Simulation summary

titanium tantalum aluminum carbide (TiTa₈AlC₆) in P-6m2, -3% uniaxial strain along [11-20] | PET-OMat-S (machine-learned potential) | mean atomic volume: 12.9 Å³/atom
calcium zirconium cadmium antimonide (CaZrCd₄Sb₄) in P2/m | PET-OMAD-S (machine-learned potential) (remark: doubtful: it relaxed to a cell whose proportions differ from the given one's by over 8%) | mean atomic volume: 26.4 Å³/atom
rutile SnO2 in P42/mnm, +1.5% biaxial strain in the (110) plane | PET-MAD-S 1.6+D3(BJ) (machine-learned potential) | mean atomic volume: 12.3 Å³/atom; vs lab value: unstrained SnO2 (P42/mnm): volume 11.91 Å³/atom (diffraction)
Ta₃CN₂ in Amm2 | GGA-PBE | mean atomic volume: 11.0 Å³/atom
calcium magnesium platinum oxide (CaMgPt₆O₈) in Pm-3 | GGA-PBEsol | mean atomic volume: 11.8 Å³/atom
PtS2 in Pa-3 | optB88-vdW | mean atomic volume: 17.4 Å³/atom; vs lab value: PtS2 (P-3m1): volume 18.26 Å³/atom (diffraction)
cubic CaZrO3 in Pm-3m | PET-OMat-S (machine-learned potential) | mean atomic volume: 14.2 Å³/atom; vs lab value: volume 12.99 Å³/atom (diffraction)
BaPb₂As₂O₈ in P1, +1% biaxial strain in the (010) plane | GGA-PBE | mean atomic volume: 16.6 Å³/atom
cubic SrTiO3 in Pm-3m, at 20 GPa | rSCAN | mean atomic volume: 11.0 Å³/atom; vs lab value: SrTiO3 (Pm-3m) at ambient pressure: volume 11.85 Å³/atom (diffraction)
Ge₃SiC₂ in P3m1 | rVV10 | mean atomic volume: 16.1 Å³/atom
niobium tungsten titanium oxide (NbWTi₂O₈) in Cm, -0.5% biaxial strain in the (001) plane | GGA-PBEsol | mean atomic volume: 12.2 Å³/atom
SnSi₄C₅ in P3m1, +2% uniaxial strain along [1-100] | SevenNet-l3i5 (machine-learned potential) | mean atomic volume: 11.7 Å³/atom